First-principles data

Crystal	Symmetry	System	Theory	Net moment [μB per atom]	measured
tetragonal CoNi₂Sn	P4/mmm, no. 123	-	vdW-DF-C09	0.27	-
langasite Ba₃Fe₃Si₂TaO₁₄	-	120° spin structure	LC-ωPBE	0.00	-
monoclinic Cr₃WTi₂C₆	C2/m, no. 12	ε_[010] = -4.5%, uniaxial	AM05	0.23	-
H4FeO2Cl2	C2/m	-1.5% uniaxial strain along [001]	DFT-r2SCAN	0.44	unstrained H4FeO2Cl2 (C2/m): saturation moment per atom 0.4722 μB (in a saturating field, 4 K, static-field magnetization)
Fe2InSi	P4/mmm	spins alternating (110) planes	DFT-r2SCAN	0.00	-
orthorhombic Mg₂FeO₄	Cmmm, no. 65	↑↑↓	DFT (LDA)	0.10	-
NiAg2Mn2O6	R3	at 2 GPa	DFT-r2SCAN	0.18	-
FePtB2	Amm2	-	DFT-PBEsol	0.29	-
orthorhombic PtCo₃Al	Imm2, no. 44	constrained to the PtCu₃Al lattice	DFT-HSE06	1.15	-
B20 manganese monosilicide	-	-	PBEsol+SOC	0.49	saturation moment per atom 0.2 μB (below Curie temperature)
tetragonal Y₂CoNi₄Si₃	P-4m2, no. 115	-	AM05	0.20	-
monoclinic RuFeP₂	P2₁/m, no. 11	under biaxial strain of -0.5% in the (001) plane	r²SCAN-L	0.09	-